SnSi$_2$O$_6$ (space group C222, orthorhombic), at 4 GPa / PBEsol / theoretical E$_g$ (direct): 3.272 eV
ZrSiC2 (space group P63mc) / revPBE / theoretical E$_g$ (direct): 0.922 eV
GaAlAsSb (space group P3m1) / optB88-vdW (remark: doubtful: the gap is so narrow that the bands may be crossed or inverted) / theoretical E$_g$ (direct): 0.125 eV
KMgSb (space group P4/nmm, tetragonal), under biaxial strain of -4.5% in the (001) plane, other dimensions fixed / PW91 / theoretical E$_g$ (direct): 1.556 eV
InGa$_3$O$_6$ (space group Cm, monoclinic) / WC / theoretical E$_g$ (direct): 1.238 eV [expt.: In0.5Ga1.5O3 (alloy, monoclinic beta-Ga2O3 type (dominant), C2/m): band gap = 4.55 eV (film)]
SnGe3Si2N8 (space group Imm2), -2% biaxial strain in the (001) plane / HSE06@PBE / theoretical E$_g$ (direct): 3.685 eV
In3GaAs4 (space group R3m), +0.8% biaxial strain in the (0001) plane / LAK / theoretical E$_g$ (direct): 0.350 eV [expt.: unstrained In3GaAs4 (alloy, F-43m): band gap = 0.57 eV (13 K, photoluminescence)]
cubic potassium hexafluorosilicate (space group Fm$\bar{3}$m, cubic), -1.6% strain applied along the [001] axis / PBE / theoretical E$_g$ (direct): 7.208 eV [expt.: unstrained K2SiF6 (Fm-3m): optical gap = 9.6 eV (powder, 7.3 K, exciton peak in synchrotron VUV luminescence excitation spectrum)]
WMo$_3$S$_8$ (space group P$\bar{6}$m2, hexagonal), (0001) plane strained biaxially by -0.5% / PBE0@PBE / theoretical E$_g$ (direct): 3.011 eV
rock-salt PbSe (space group Fm-3m), -1% biaxial strain in the (001) plane / PBE+rVV10L / theoretical E$_g$ (direct): 0.262 eV [expt.: unstrained PbSe (rocksalt, Fm-3m): smallest direct gap = 0.29 eV (300 K)]
InGa$_2$N$_3$ (space group P3m1, trigonal) / PBE / theoretical E$_g$ (direct): 0.348 eV
Hf$_2$ZrSe$_6$ (space group P$\bar{3}$1m, trigonal), at 1.5 GPa / HSE06 / theoretical E$_g$ (direct): 1.828 eV
MgZnO$_2$ (space group R$\bar{3}$m, rhombohedral) / HSE06+D3(BJ) / theoretical E$_g$ (direct): 4.050 eV [expt.: MgZnO2 (alloy, P63mc): band gap = 4.5 eV (film)]
Hf2ZrSnO8 (space group P1) / LDA / theoretical E$_g$ (direct): 3.336 eV
CsInClBr (space group P4mm) / GW (G₀W₀@PBE) / theoretical E$_g$ (direct): 4.335 eV
hexagonal rubidium antimonide (space group P6$_3$/mmc, hexagonal) / PBE0@PBE / theoretical E$_g$ (direct): 1.422 eV [expt.: Rb3Sb (β, Fm-3m): band gap = 1.0 eV]
Al$_4$P$_3$As (space group I$\bar{4}$2m, tetragonal), (001) plane strained biaxially by +0.5% / LDA / theoretical E$_g$ (direct): 1.386 eV
HfSSe (space group P3m1, trigonal), -4.5% uniaxial deformation along [0001], cell otherwise fixed / LDA (VWN) / theoretical E$_g$ (direct): 1.208 eV
magnesium germanium nitride (space group P3m1, trigonal) / HSE06@PBE / theoretical E$_g$ (direct): 1.471 eV [expt.: MgGeN2 (Pna21): band gap = 4.28 eV (film, optical transmittance)]
BaPbTi2O6 (space group Pmm2) / SCAN / theoretical E$_g$ (direct): 2.589 eV
Pb$_2$Bi$_2$Se$_5$ (space group P$\bar{3}$m1, trigonal), (0001) plane strained biaxially by +1% / PBEsol / theoretical E$_g$ (direct): 0.258 eV
HfSnS$_2$Se$_2$ (space group P3m1, trigonal), (0001) plane strained biaxially by +2% / GW (G₀W₀@PBE) / theoretical E$_g$ (direct): 1.437 eV
beta-cesium lead iodide, (001) plane strained biaxially by -1.5% / B3LYP / theoretical E$_g$ (direct): 2.341 eV
In$_2$PAs (space group P$\bar{4}$m2, tetragonal) / HSE06 / theoretical E$_g$ (direct): 0.427 eV
CsAuO (space group Cmcm, orthorhombic) / RPBE+D3 / theoretical E$_g$ (direct): 1.757 eV
Li2SiO3 (space group Cmc21) / HSE06@PBE / theoretical E$_g$ (direct): 7.408 eV
Ga$_2$Si$_2$O$_7$ (space group Fd$\bar{3}$m, cubic), at 6 GPa / rSCAN / theoretical E$_g$ (direct): 3.092 eV
Li$_2$TaNbO$_6$ (space group R$\bar{3}$, rhombohedral) / PBEsol / theoretical E$_g$ (direct): 3.003 eV
BaPbSn2F8, sheet / PBE / theoretical E$_g$ (direct): 4.352 eV
Ga$_2$AlAs$_3$ (space group Imm2, orthorhombic), under biaxial strain of +1.6% in the (001) plane, other dimensions fixed / HSE06@PBE / theoretical E$_g$ (direct): 1.292 eV
zinc-blende ZnO / r²SCAN / theoretical E$_g$ (direct): 1.138 eV [expt.: band gap = 3.27 eV (zinc blende)]
InGa$_3$Al$_2$N$_6$ (space group Cm, monoclinic), under biaxial strain of +2% in the (001) plane, other dimensions fixed / optB88-vdW / theoretical E$_g$ (direct): 1.491 eV